DFT results

Compound, Space group, Case, Functional, Volume per atom [Å3/atom], experiment
wulfenite (lead molybdate), -, -, r2SCAN+SOC, 14.9, volume = 14.88 Å³/atom (diffraction)
rhombohedral NaLiSe, R-3m, -, DFT (PBEsol), 20.3, -
orthorhombic ordered In0.8Ga0.2P0.2As0.8, Imm2, uniaxial strain ∥ [010]: -0.8%, r2SCAN+SOC, 26.6, -
tetragonal lanthanum orthoantimonate, I41/a, -, SG4, 14.1, -
monoclinic InGaSe2Te, Cm, ε_biax = -1.5% in the (001) plane, optPBE-vdW, 29.0, -
trigonal SrAg2Se2, P-3m1, -, SCAN, 24.6, -
HgZn2Se3, Cc, -, DFT (LDA), 24.3, -
W5Ag, Cmmm, -, DFT (r2SCAN), 16.2, -
Al5P4Sb, R3m, -0.5% biaxial strain in the (0001) plane, DFT (PBEsol), 21.9, -
rhombohedral VTiCN, R3m, under an applied pressure of 2.5 GPa, GFN1-xTB (tight binding), 8.6, -
Hf3S5Se, Cm, -, HSE06+D3(BJ), 21.7, -
α-beryllium sulfate, -, under an applied pressure of 3 GPa, AM05, 11.1, BeSO4 (I-4) at ambient pressure: volume = 11.59 Å³/atom (diffraction)
Cs4Au2HCl, P2/m, -, PET-OMat-S (machine-learned potential), 45.4, -
monoclinic Mg3Te2S, Cc, ε_biax = -1.5% in the (001) plane, DFT (LDA), 28.0, -
monoclinic BaCaBiTaO6, Cm, -, SevenNet-0 (machine-learned potential), 15.3, -
RbSnInBr4Cl2, C2, -2.4% biaxial strain in the (001) plane, DFT (PBEsol), 36.1, -